Simulation summary

Q: What does DFT (r2SCAN) give for tetragonal ordered In0.6Al0.4P in I-4m2?
A: The computed VBM–CBM gap is 1.66 eV.
Experiment gives In0.6Al0.4P (alloy, P63mc) a band gap of 2.23 eV (nanostructure, 300 K, photoluminescence).

Q: What does DFT (r2SCAN) give for tetragonal KLi2SbS4 in I-42m?
A: The electron effective mass is 0.71 m₀.

Q: What does rVV10 give for monoclinic In3AsS2Se4 in Cm?
A: The atomic volume is 25.2 Å3/atom.

Q: What does DFT (LDA) give for trigonal Ga2NAs in P3m1 (+0.5% (11-20) biaxial strain)?
A: The computed VBM–CBM gap is 0.00 eV.

Q: What does PBE0-1/3 give for rhombohedral ordered In0.25Al0.75N in R3m?
A: The computed VBM–CBM gap is 3.83 eV.

Q: What does hybrid DFT (HSE06) give for orthorhombic SnSTe in I212121?
A: The computed smallest valence-to-conduction band gap at the same k-point is 1.928 eV.

Task: estimate the DFT-PBEsol result for stannite-type Cu2ZnSnSe4 (remark: doubtful).
Answer: average κL at room temperature 7.567 W/m·K, κL perpendicular to c at room temperature 7.827 W/m·K, c-axis lattice thermal conductivity at room temperature 7.045 W/m·K and orientation-averaged phonon thermal conductivity at room temperature for isotopically pure material 7.678 W/m·K
Measurements on it find a thermal conductivity of 3.2 W/(m K) (stannite, 298 K).

Q: What does DFT (r2SCAN) give for tetragonal Ag2CuGeTe4 in I-42m?
A: The lowest optical phonon frequency at Γ (imaginary shown as negative) is 46.20 cm⁻¹.

Q: What does DFT-PBEsol give for orthorhombic NiCuAl in Imma (keeping the TiCuAl lattice) (remark: without LO-TO splitting)?
A: The highest Γ-point phonon frequency is 506 cm⁻¹.

Task: estimate the DFT (LDA) result for monoclinic Cs2SrZn2S4 in C2/m (remark: doubtful: it includes the strain energy of another functional's geometry).
Answer: E_f -1.36 eV per atom

Q: What does r2SCAN+rVV10 give for trigonal ordered MoS0.25Te1.75 in P3m1 (uniaxially strained by -1% along [0001])?
A: The E(ε) − E(0) is 0.352 meV atom⁻¹ and the uniaxial stress (tension positive) is -0.472 GPa.

Task: estimate the DFT (r2SCAN) result for W3ZrTi2N6 in P4/mmm.
Answer: E_f -0.86 eV per atom

Q: What does r2SCAN+rVV10 give for orthorhombic Hf3SiC in Cmcm?
A: The electronic density of states near the Fermi level (within about 0.2 eV) is 0.467 states/eV per atom.

Task: estimate the MACE-MPA-0 (machine-learned potential) result for Fe3Ge in Pm-3m.
Answer: atomic volume 12.2 Å3/atom
In experiments on Fe3Ge (P63/mmc), the volume is 12.21 Å³/atom (diffraction).

Task: estimate the DFT-PBEsol result for tetragonal ordered Zr2In0.5Ga0.5 in I422.
Answer: ρ0λ within the basal plane 16.34 10⁻¹⁶ Ω m², ρλ product along [001] 10.01 10⁻¹⁶ Ω m², ν_VRH 0.297, speed of sound (longitudinal, polycrystalline) 4.953 km s⁻¹, transverse elastic wave velocity in the polycrystal 2.662 km s⁻¹ and elastic Debye temperature θD 320.7 K

Task: estimate the N12 result for cubic NiSnSb in F-43m.
Answer: lowest optical phonon frequency at Γ (imaginary shown as negative) 127.3 cm⁻¹

Q: What does MN12-SX give for monoclinic Pd2Cl5F3 in Cm?
A: The computed VBM–CBM gap is 1.73 eV.

Q: What does HSE12 give for Pt2RhAl in P4/mmm (remark: without LO-TO splitting)?
A: The highest Γ-point phonon frequency is 252 cm⁻¹.

Q: What does PBEsol+D3 give for AuGeAs in R3m?
A: The E_f is 0.07 eV per atom.

Task: estimate the DFT-PBEsol result for B19 TiPt in Pmma (+1.12% shear strain between [100] and [010]).
Answer: lowest optical phonon frequency at Γ (imaginary shown as negative) 71.25 cm⁻¹

Task: estimate the DFT (r2SCAN) result for ZrNbMn2 in P4/mmm.
Answer: total magnetic moment per atom 0.14 μ_B/atom

Q: What does DFT-PBEsol give for cubic YZrZn2 in Fm-3m (remark: without LO-TO splitting)?
A: The highest Γ-point phonon frequency is 192 cm⁻¹.

Q: What does DFT (LDA) give for tetragonal CuSnAs2 in I-42d?
A: The computed VBM–CBM gap is 0.00 eV.

Q: What does TM give for hexagonal LaIrZn in P-6m2?
A: The electronic density of states near the Fermi level (within about 0.2 eV) is 0.482 states/eV per atom and the mean Fermi speed is 4.192 10⁵ m/s.